Formula, Space group, Functional, Result, measured
LaAlMoO6, P312, r2SCAN, total magnetic moment per atom 0.00 μB/atom, -
triclinic Y2Zr3O9, "P-1, No. 2", r2SCAN, theoretical E_gap 4.38 eV, -
monoclinic SbSeI (antimony selenoiodide), "C2/m, No. 12", r2SCAN, total magnetic moment per atom 0.00 μB/atom, -
AgPO3, P21/c, r2SCAN+rVV10, V/N 12.9 Å^3/atom, volume 13.11 Å³/atom (diffraction)